Computed values

Calculations on KCuO2 (space group Cmcm) with GGA-PBE yield a formation energy of -1.02 eV per atom.

Calculations on RhRuO4 (space group Cmmm) with r²SCAN yield a density of 7.14 g/cm³, a cohesive energy of 4.95 eV/atom and a states at Fermi level of 0.349 per eV per atom.

Calculations on LuLaO3 (space group R-3c) with HSE yield a calculated band gap of 5.68 eV. Experimentally, LuLaO3 (Pnma) has an optical gap of 5.6 eV (at an unstated temperature, on a single crystal).

Calculations on TlIO4 (space group I41/a) with HSE yield a formation energy of -0.24 eV per atom.

With r²SCAN, we obtain for LaMnNi4 (space group F-43m) a calculated band gap of 0.00 eV.

With r²SCAN, we obtain for CuRb2Cl4 (space group Cmce) a volume of 28.6 Å³ per atom. Measurements on it find a volume of 28.70 Å³/atom (diffraction).

Calculations on Mn4As2S (space group I-4m2) with r²SCAN yield a largest atomic moment of 4.15 μB, a magnetisation of 0.00 T and a lead of parallel spins over the best other order of -392.1 meV per magnetic atom.

Calculations on MnNaF4 (space group P21/c) with r²SCAN yield a density of 3.33 g/cm³, an energy above competing phases of -25 meV/atom and a cohesive energy of 4.26 eV/atom.

With r²SCAN, we obtain for NiLaSrO4 (space group Cmcm) a volume of 12.9 Å³ per atom.

Calculations on Pt3Ce (space group Pm-3m) with GGA-PBE yield a bulk modulus of 172 GPa.

With r²SCAN, we obtain for Cu4Al (space group P213) a net magnetic moment of 0.00 μB per atom.

With r2SCAN+rVV10, we obtain for TaCo2Te2 (space group Pnma) a largest atomic moment of 1.12 μB, a magnetisation of 0.00 T, a size of the spin polarisation at Fermi level of 0.0 % and a lead of parallel spins over the best other order of -20 meV per magnetic atom.